Calculated properties

formula; space group; case; theory; remark; result; experimental value
Na₃GdI₆ (001); C2; -; r2SCAN; may be polar; surface formation energy 0.2 J m⁻²; -
Y₂SnSb; Cmcm; -; derived from r²SCAN+rVV10, and from the RPA on the lowest face (on RPBE's orbitals, with r²SCAN+rVV10's relaxation); -; product of shear modulus and interatomic spacing divided by the surface energy in the random phase approximation 14.6; -
HfZrN2; R-3m; interstitial O; PBEsol; -; "binding energy of an extra oxygen atom to the host lattice 0.45 eV; change in cell volume induced by one extra oxygen atom 10.9 Å^3; change in total cell magnetisation on addition of one oxygen atom 0.00 μ_B"; -
Lu₂FeC₄; Ibam; -; a learned potential, on slabs that it relaxed and DFT didn't; -; "area-weighted surface energy of the Wulff shape (MLIP-relaxed slabs, no DFT relaxation) 1.75 J m⁻²; fractional contribution of the dominant facet family to the Wulff surface area, using MLFF-relaxed rather than DFT-relaxed slabs 39 %; Wulff shape flatness (MLIP-relaxed slabs, no DFT relaxation) 1.26; elongation of the Wulff polyhedron based on surface slabs relaxed by a machine-learned force field instead of DFT 1.38; Wulff shape sphericity (MLIP-relaxed slabs, no DFT relaxation) 0.88"; -
Li₅NiNb₆O₁₈; P3; -; r2SCAN; -; E_f -2.7 eV per atom; -
skutterudite CoAs3; Im-3; -; DD-r²SCANH with spin-orbit coupling; -; Eg^dir − Eg (DD-r2SCANH) 0.00 eV; -
HfSe₂Cl₂; C2/m; -; HSE06+D3; -; calculated band-gap energy 1.4 eV; -
Ca₁₂V₇ReO₃₂; P1; -; r2SCAN; -; average volume per atom 13 Å^3/atom; -
LiSrAgSiS4; I-4; (001) surface; r2SCAN; -; surface formation energy 0.5 J m⁻²; -
Mg₂GeO₄; Pnma; -; a hybrid's calculation of manganese's light (HSE06 ΔSCF on r²SCAN+U's structure, scaled to measurement); -; emission energy Eem of Mn²⁺ 1.898 eV; -
Li2MnGeO4; Pmn21; -; r²SCAN+U; -; "shear modulus of elasticity 41 GPa; E 106 GPa"; -
Y₂Os; I4/mmm; -; r²SCAN+rVV10; -; net magnetization 0.0 μB per atom; -
CaGa₂H₂ (011̄1); P3̄m1; -; r2SCAN; -; vacuum work function 4.0 eV; -
Bi₄Si₃O₁₂; I4̄3d; F interstitial defect (Fᵢ); the study of a defect (r²SCAN, against HSE06's band edges, with one trapped carrier's self-interaction removed); -; "energy of formation of the defect with the Fermi energy at the gap centre, in the growth limit that favours it 0.16 eV; ΔEf of the interstitial (EF at mid-gap, μ of the pure element) -2.72 eV"; -
AlB2-type HfB₂; -; -; r²SCAN+rVV10; -; "density ρ 11.27 g/cm3; ΔE vs. competing phases -276 meV per atom; cohesive energy 7.53 eV per atom; Fermi-level density of states 0.09 per eV per atom"; density = 11.2 g/cm³ (hexagonal, theoretical density), cohesive energy = 7.24 eV per atom (hexagonal, atomization energy from thermochemical data at 298 K)
Ca₂AgO₂Cl₂; I4/mmm; -; r²SCAN+rVV10; -; E_f -2.1 eV per atom; -
LaHf₃N₅; Cmcm; -; r2SCAN; -; "shear modulus of elasticity 124 GPa; E 311 GPa"; -
orthorhombic ZnSnN₂; Pna2₁; temperature: 300, doping: 20; r2SCAN; -; "ratio of the maximum n-type power factor along the best axis to the worst-axis power factor at the same carrier concentration and 300 K 1.1; p-type Fermi surface complexity factor Nv*K* at 10²⁰ cm⁻³ and 300 K 1.7; peak σS² along the most favourable axis relative to σS² along the least favourable axis at equal p-type doping (300 K) 1.1"; -
LiZr₂(PO₄)₃; P2₁/c; -; r²SCAN+rVV10; -; net magnetization 0.0 μB per atom; -
Hf₅Ga₄; Pnma; -; r2SCAN; -; "shear modulus of elasticity 68 GPa; E 173 GPa"; -
stannite CuZn2InS4; I-42m; -; r2SCAN; -; B0 76 GPa; -
Cs₂MnCl₄; I4/mmm; -; r²SCAN+U+rVV10; -; average volume per atom 31 Å^3/atom; -
Cs₃Hg₂MnCl₉; R3̄m; -; r²SCAN+rVV10; -; "largest local moment 4.45 μ_B; saturation magnetic polarisation Js 0.00 T; energy by which FM order is favored over the best competing order -1 meV per magnetic atom"; -
FeAl31Bi16Sb16; C2; -; r²SCAN+rVV10; -; "density ρ 5.28 g/cm3; ΔE vs. competing phases 57 meV per atom; cohesive energy 3.30 eV per atom"; -
Ge15TaTe8Se8; P1; (100) surface; r2SCAN; may be polar; surface formation energy 0.1 J m⁻²; -
CdCN₂; R3̄m; -; HSE06; -; "calculated smallest valence-to-conduction band separation at the same k-point 3.68 eV; density ρ 4.75 g/cm3; ΔE vs. competing phases 99 meV per atom"; -
TlCuTe; P2₁/m; -; r2SCAN; -; ε_elec from r2SCAN 16.58; -
GdPt₄In; F4̄3m; -; r2SCAN; -; B0 176 GPa; -
Cu₆InO₈ (111); Fm3̄m; -; RPBE; -; "RPBE adsorption energy of O 2.98 eV; RPBE adsorption energy of Cl -0.06 eV; RPBE adsorption energy difference E_ads(O) − E_ads(Cl) 3.04 eV"; -
ScInS₃; Cmc2₁; -; r2SCAN; -; "density ρ 3.53 g/cm3; ΔE vs. competing phases 45 meV per atom; cohesive energy 4.48 eV per atom"; -
Ta₄Pd₃Te₁₆; C2/m; -; r²SCAN+rVV10; -; "elongation ratio of the Wulff shape 1.19; flatness of the minimum-surface-energy crystal shape 2.648; percentage area of the main crystallographic form in the equilibrium habit 45 %; area-averaged γ of the equilibrium crystal shape (ECS) 0.37 J m⁻²; 5 nm particle formation energy -0.279 eV per atom; sphericity of the Wulff shape 0.77"; -
LaRh6Sb4; P-6m2; (0001) surface; RPA, on RPBE's structures; -; RPA adsorption energy of CO -2.05 eV; -